When MgBO2F in Cmc21, orthorhombic is calculated with DFT-HSE06, the calculated electronic band gap is 6.7 eV.
When BeZn2Se3 in Cc, monoclinic is calculated with DFT-HSE06, the calculated electronic band gap is 3.2 eV.
We ran DFT-r2SCAN on W3O5 in P-1 and found that its calculated electronic band gap is 0.0 eV.
We ran DFT-PBEsol on MoV2ScMgN5 in P63mc, hexagonal and found that its calculated electronic band gap is 0.0 eV.
When NbGdSiN4 in Cmcm, orthorhombic is calculated with DFT-r2SCAN, the calculated electronic band gap is 0.0 eV.
We ran DFT-HSE06 on NbSbS3 in Pnma, orthorhombic and found that its calculated electronic band gap is 0.0 eV.
We ran DFT-r2SCAN on CoMn3Sc2 in C2/m, monoclinic and found that its calculated electronic band gap is 0.0 eV.
When Cu3Sb2 in Pnma, orthorhombic is calculated with r2SCAN+rVV10, the calculated electronic band gap is 0.0 eV.
We ran r2SCAN+rVV10 on Ga2LaP3 in Pmc21, orthorhombic and found that its calculated electronic band gap is 0.2 eV.
We ran DFT-HSE06 on CaReO3 in Pnma and found that its calculated electronic band gap is 2.5 eV.
When InSi in F-43m, cubic is calculated with DFT-r2SCAN, the calculated electronic band gap is 0.0 eV.
When NaCs3Ge2Si2 in Pnma, orthorhombic is calculated with r2SCANh, the calculated electronic band gap is 2.1 eV.
When ScCoNiF7 in P21/c, monoclinic is calculated with r2SCAN+U, the calculated electronic band gap is 3.9 eV.
When CuMnBaAsTe in P4/nmm, tetragonal is calculated with DFT-r2SCAN, the calculated electronic band gap is 0.6 eV.
We ran DFT-HSE06 on SrF2 in P4/nmm and found that its calculated electronic band gap is 8.7 eV.
When Na3AgSn2O2H2F10 in P1, triclinic is calculated with DFT-HSE06, the calculated electronic band gap is 4.0 eV.
We ran DFT-HSE06 on SnTi6Pb5O18 in Pmm2, orthorhombic and found that its calculated electronic band gap is 2.5 eV.
We ran r2SCAN+U on monoclinic tungsten(IV) oxide in P21/c, monoclinic and found that its calculated electronic band gap is 0.8 eV.
When BPO4 (boron orthophosphate) in Pc, monoclinic is calculated with r2SCAN0, the calculated electronic band gap is 10.5 eV.
When TaFe3Se5 in Pmm2, orthorhombic is calculated with r2SCAN+rVV10, the calculated electronic band gap is 0.0 eV.
We ran r2SCAN+rVV10 on Si3As2S3 in P21/c, monoclinic and found that its calculated electronic band gap is 1.4 eV.
We ran DFT-HSE06 on PbZnO4H2 in P21/c, monoclinic and found that its calculated electronic band gap is 1.8 eV.
When TiNbMn3Al in P63mc is calculated with DFT-r2SCAN, the calculated electronic band gap is 0.0 eV.
When Ru4Nb5B in I4/mmm, tetragonal is calculated with DFT-r2SCAN, the calculated electronic band gap is 0.0 eV.
When Sr3O(O2)3 in P63/mcm is calculated with DFT-r2SCAN, the calculated electronic band gap is 0.0 eV.
When WZr2N4 in P21/m, monoclinic is calculated with DFT-r2SCAN, the calculated electronic band gap is 0.0 eV.
We ran r2SCAN+U on HoCrTeO6 in P-31c (remark: 4f levels left out) and found that its calculated electronic band gap is 3.2 eV.
We ran DFT-HSE06 on Ga3FeO6 in P-6m2, hexagonal and found that its calculated electronic band gap is 3.1 eV. Experimentally, Ga1.5Fe0.5O3 (alloy, C2/m) has a band gap of 2.78 eV (film, doped, optical transmission).
When MgAl2O4 (magnesium aluminum oxide) in Imma, orthorhombic (no spin) is calculated with DFT-HSE06, the calculated electronic band gap is 6.7 eV.
When KBaMnFeVO9P in C2/m, monoclinic is calculated with r2SCAN+U, the calculated electronic band gap is 1.7 eV.
We ran DFT-r2SCAN on Lu5ZrMnCo9Si2 in P3m1 and found that its calculated electronic band gap is 0.0 eV.
We ran DFT-HSE06 on TcReLaKO6 in C2/m, monoclinic and found that its calculated electronic band gap is 1.8 eV.